compound	space group	system	functional	remark	electron affinity [eV]	experiment
Ga3PAsSb	P3m1	(11-20) surface, 4.1 Å film	GGA-PBEsol	-	3.8	-
tungsten disulfide	P63/mmc	isolated sheet, 4L	HSE06@PBE	-	3.7	WS2 (R3m): electron affinity 3.62 eV (film, 1 layer, inverse photoemission with UPS)
strontium nitride fluoride	-	(11-20)-oriented film, thickness ≈ 8 Å, indexed as {110} in the underlying cubic cell, H substituted for the outermost F	PBE+D3(BJ)	-	1.2	-
orthorhombic bismuth selenide	Pnma	isolated sheet, 2L	HSE06@PBE	-	4.2	-
ordered GaSe0.75S0.25	Cm	isolated sheet, 4L	rVV10	doubtful	4.5	-
ordered AlP0.4As0.6 (11-20)	R3m	film thickness 4.0 Å	GGA-PBE	-	3.7	-
antimony selenide	Pnma	isolated sheet, 2L	LDA	-	4.5	Sb2Se3 (Pnma): electron affinity 4.15 eV
SbScSe2Te	R3m	isolated sheet, 1 ML	LDA	doubtful	4.9	-